{"formula": "rhombohedral SnCdO₃", "sg": "R3c", "case": "ordered R3 structure with 100% unlike-atom pairs", "xc": "TASK", "calculated bandgap energy [eV]": 2.36, "lab value": "SnCdO3 (Pnma): band gap = 3.0 eV (powder)"}
{"formula": "tetragonal CrSn₂Te₂F₂", "sg": "P-4m2", "xc": "LDA", "remark": "not the ground state", "calculated bandgap energy [eV]": 0.00}
{"formula": "Rh2Pd", "sg": "P-3m1", "xc": "PBEsol", "calculated bandgap energy [eV]": 0.00}
{"formula": "monoclinic Zn₃NaKO₄", "sg": "Cm", "case": "+0.75% (001) biaxial strain", "xc": "r2SCAN", "calculated bandgap energy [eV]": 1.71}
{"formula": "tetragonal Ir₄Mn₅", "sg": "I4/mmm", "case": "at 3 GPa", "xc": "PBEsol+DMFT", "remark": "not the ground state", "calculated bandgap energy [eV]": 0.00}
{"formula": "monoclinic Sn₈PdAgNi₄", "sg": "C2/m", "case": "-1% (001) biaxial strain", "xc": "HSE06", "calculated bandgap energy [eV]": 0.00}
{"formula": "orthorhombic Pb₃SeTe₂", "sg": "Immm", "xc": "evGW@r²SCAN", "calculated bandgap energy [eV]": 0.83}
{"formula": "orthorhombic MgCuRbS₂", "sg": "Cmme", "xc": "HSE06", "calculated bandgap energy [eV]": 3.55}
{"formula": "tetragonal Fe₃Ni₄Co", "sg": "I4/mmm", "case": "at the lattice parameters of CoPt₄Fe₃", "xc": "HSE06", "calculated bandgap energy [eV]": 0.00}
{"formula": "orthorhombic Bi₂In₃AgAu₃", "sg": "C222₁", "case": "at the lattice parameters of Au₃AgIn₃Sb₂", "xc": "BLYP", "calculated bandgap energy [eV]": 0.00}
{"formula": "orthorhombic Na₃PTe₄", "sg": "Pmn2₁", "xc": "M06", "calculated bandgap energy [eV]": 2.31}
{"formula": "SeO2", "sg": "Pmc21", "case": "-1% biaxial strain in the (010) plane", "xc": "DSH", "calculated bandgap energy [eV]": 6.57}
{"formula": "Bi2Ge3O9", "sg": "P63/m", "case": "+1.5% biaxial strain in the (0001) plane, other dimensions held", "xc": "HSE06", "calculated bandgap energy [eV]": 4.55}
{"formula": "AuCd-type PtMo", "case": "+1.5% (001) biaxial strain", "xc": "HSEsol", "calculated bandgap energy [eV]": 0.00}
{"formula": "hexagonal Ga₆FeGe₂", "sg": "P-62m", "case": "at the lattice parameters of FeAl₆Ge₂", "xc": "AM05", "calculated bandgap energy [eV]": 0.00}
{"formula": "HfPdSi", "sg": "Pnma", "case": "-1.5% biaxial strain in the (001) plane", "xc": "PBEsol", "calculated bandgap energy [eV]": 0.00}
{"formula": "tetragonal Cu₃Zn₄", "sg": "I4/mmm", "xc": "HSE06", "remark": "doubtful: it relaxed to a cell whose proportions differ from the given one's by over 8%", "calculated bandgap energy [eV]": 0.00}
{"formula": "hexagonal Sc₃GeN₂", "sg": "P6₃/mmc", "case": "at 6 GPa", "xc": "HSE06", "calculated bandgap energy [eV]": 0.00}
{"formula": "Cu2SnSiCl12", "sg": "P-1", "xc": "r2SCAN", "calculated bandgap energy [eV]": 0.71}
{"formula": "rhombohedral Cd₃HgSTe₃", "sg": "R3m", "case": "at the lattice parameters of HgZn₃STe₃", "xc": "HSE06", "calculated bandgap energy [eV]": 0.72}
{"formula": "Rb2Li2ZrSe4", "sg": "C222", "xc": "HSE06", "calculated bandgap energy [eV]": 3.35}
{"formula": "triclinic AlSe₂", "sg": "P-1", "xc": "PBEsol+D3(BJ)", "calculated bandgap energy [eV]": 0.77}
{"formula": "monoclinic Nb₄Hf", "sg": "C2/m", "case": "at the lattice parameters of TiNb₄", "xc": "HSE06", "calculated bandgap energy [eV]": 0.00}
{"formula": "tetragonal PdFeTi₂Sb₂", "sg": "I-42d", "case": "at 10 GPa", "xc": "HSE06", "calculated bandgap energy [eV]": 1.23}
{"formula": "tetragonal CdPbF₄", "sg": "P4/mmm", "xc": "HSE06", "calculated bandgap energy [eV]": 4.55}
{"formula": "triclinic C₉H₅N", "sg": "P-1", "case": "at 1 GPa", "xc": "r²SCAN+rVV10", "calculated bandgap energy [eV]": 3.01}
{"formula": "YSc2InN4", "sg": "Cm", "xc": "HSE06", "calculated bandgap energy [eV]": 2.03}
{"formula": "rhombohedral Hg₂Cd₅Se₇", "sg": "R3m", "xc": "MS-PBEl", "remark": "doubtful: the gap is so narrow that the bands may be crossed or inverted", "calculated bandgap energy [eV]": 0.14}
{"formula": "orthorhombic Ga₃Al₅N₈", "sg": "C222", "xc": "LDA", "calculated bandgap energy [eV]": 2.16}
{"formula": "tetragonal AlCu₂Ti", "sg": "P4/mmm", "xc": "HISS", "calculated bandgap energy [eV]": 0.00}
{"formula": "6H-ZnS", "case": "-1.5% uniaxial strain parallel to [11-20]", "xc": "MN12-SX", "remark": "doubtful: the result may owe much to the strain of another method's geometry", "calculated bandgap energy [eV]": 3.10, "lab value": "unstrained ZnS (6H, P63mc): band gap = 3.84 eV"}
{"formula": "GaGeBi2", "sg": "Fm-3m", "xc": "rMS-RPBEl", "calculated bandgap energy [eV]": 0.00}